{"formula": "Zn2K3F7", "sg": "No. 139", "case": "under biaxial strain of +1.6% in the (100) plane", "xc": "r²SCAN50", "computed band gap [eV]": 10.72}
{"formula": "CuSnO3", "sg": "Pmma", "xc": "rVV10", "formation energy [eV/atom]": -1.15}
{"formula": "Si", "sg": "No. 65", "xc": "DFT (r2SCAN)", "volume [Å³/atom]": 14.9, "observed": "Si (Fd-3m): volume = 20.02 Å³/atom (diffraction)"}
{"formula": "half-Heusler SnAuSc", "sg": "No. 216", "xc": "AM05", "volume [Å³/atom]": 22.0, "observed": "volume = 22.04 Å³/atom (diffraction)"}
{"formula": "V3NbTa", "sg": "No. 8", "case": "under 12 GPa pressure", "xc": "DFT (r2SCAN)", "volume [Å³/atom]": 14.4}
{"formula": "PtTaSe3Te", "sg": "No. 8", "xc": "r²SCAN+D3(BJ)", "remark": "doubtful: the average over energy may be far from the value at the Fermi level itself, and can even change the other way", "density of states within about 0.2 eV of the Fermi level [states/eV per atom]": 0.551}
{"formula": "In2Ni2Co", "sg": "No. 156", "xc": "r²SCAN+SOC", "density of states within about 0.2 eV of the Fermi level [states/eV per atom]": 0.718, "largest spin moment on one atom [μB]": 1.642, "largest orbital moment on one atom, in size [μB]": 0.065}
{"formula": "AgHg2LuSe2S2", "sg": "Cm", "xc": "hybrid DFT (HSE06)", "computed smallest direct gap [eV]": 0.898, "hole mass (harmonic mean over directions) [m_e]": 0.874}